DFT results

CrNi3Mo4B4 [Aem2] by DFT (PBEsol) => V/N 10 A^3/atom
rhombohedral W-Cr compound W4Cr9 [#166] by DFT (PBEsol) => V/N 13 A^3/atom
orthorhombic Cu-Al-Zn-Ga compound Cu5AlZnGa [#42] by PET-OMAD-S (machine-learned potential) => V/N 12 A^3/atom
orthorhombic LaNi2GeN [#63] by PET-OMat-S (machine-learned potential) => V/N 15 A^3/atom
orthorhombic zinc telluride [#59] by MACE-MPA-0+D3(BJ) (machine-learned potential) => V/N 29 A^3/atom [experiment: ZnTe (F-43m): volume = 28.22 Å³/atom (diffraction)]
orthorhombic rhodium tungsten oxide RhWO5 [#51] by r2SCAN meta-GGA => V/N 11 A^3/atom
monoclinic K2PbSeTe [#11] by r2SCAN meta-GGA => V/N 41 A^3/atom
Co2Pd3Ni [P3m1] by EAM (force field) => V/N 13 A^3/atom